DFT results

compound	symmetry	expt.	theory	cell volume per atom [Å3/atom]
Ga2AlN3	Cmc21	-	r2SCAN+rVV10	11.0
CaF2	Pnma	CaF2 (Fm-3m): volume = 13.58 Å³/atom (diffraction)	r²SCAN	12.3
tetragonal Al5CuZr2	I4/mmm	-	r²SCAN	16.6
orthorhombic ordered Nb3In0.25Al0.75	Pmmm	-	r²SCAN	17.7